Calculated properties

| Formula | Space group | Case | experiment | Functional | Remark | Volume [Å³/atom] |
|---|---|---|---|---|---|---|
| Ho (holmium) | P6_3/mmc | - | volume = 31.12 Å³/atom (diffraction) | CHGNet 0.3.0 (machine-learned potential) | - | 31 |
| VZrBa2S6 | P-3m1 | - | - | PBE | - | 24 |
| Co3Mo3Ta2 | Amm2 | under 7.5 GPa | - | EAM (force field) | - | 14 |
| Pt2Si (diplatinum silicide) | I4/mmm | +3.6% (110) biaxial strain | unstrained Pt2Si (I4/mmm): volume = 15.49 Å³/atom (diffraction) | r²SCAN | - | 16 |
| ordered Sc0.5Al0.5N | P3m1 | - | - | PBE | - | 13 |
| Ti2CaBaO6 | I-42m | - | - | rigid-ion Morse (force field) | doubtful | 12 |
| Be3HgS2Se2 | Pmm2 | - | - | PET-OMAD-S (machine-learned potential) | - | 18 |
| W3TeO12 | Pmmm | - | - | MACE-MPA-0 (machine-learned potential) | - | 14 |
| O3-type sodium chromium disulfide | - | - | volume = 17.77 Å³/atom (300 K, diffraction) | r²SCAN | - | 18 |
| TaZrCN | P3m1 | -1% (0001) biaxial strain | - | PET-OMAD-S (machine-learned potential) | - | 11 |
| ordered Hg0.5Zn0.5Se | P3m1 | - | - | PW91 | - | 27 |
| 3C-SiC | F-43m | -2.4% uniaxial strain along [001] | unstrained SiC (F-43m): volume = 10.35 Å³/atom (diffraction) | EDIP (force field) | - | 10 |
| Ga2InBiO6 | P-3m1 | - | - | SevenNet-0+D3(BJ) (machine-learned potential) | - | 13 |
| Lu4CoSn8 | Pmm2 | - | - | r²SCAN | - | 24 |
| AuLi2AsTe4 | P-42m | - | - | PBEsol | - | 30 |
| face-centered cubic iridium | - | under 5 GPa | Ir (Fm-3m) at ambient pressure: volume = 14.15 Å³/atom (diffraction) | PET-OMAD-S (machine-learned potential) | - | 14 |
| SnHf2GeO8 | Immm | +0.5% (100) biaxial strain | - | r²SCAN | - | 12 |
| TiZr2N3 | C2/m | C2/m-ordered, unlike-pair fraction 50% | - | PBE | - | 11 |
| LiI | Fm-3m | at 2 GPa | LiI (Fm-3m) at ambient pressure: volume = 27.00 Å³/atom (diffraction) | PBEsol | - | 24 |
| HfGe | F-43m | - | - | PET-OMAD-S (machine-learned potential) | - | 27 |
| RbGeBr3 (rubidium germanium bromide) | Pm-3m | under 2 GPa | RbGeBr3 (Pna21) at ambient pressure: volume = 34.80 Å³/atom (diffraction) | LDA | - | 29 |
| W (tungsten) | Im-3m | - | volume = 15.85 Å³/atom (diffraction) | AM05 | - | 16 |
| InAg | Pm | - | - | PBEsol | - | 20 |
| MnHgTe2 | R3m | - | - | PBE | not the ground state | 34 |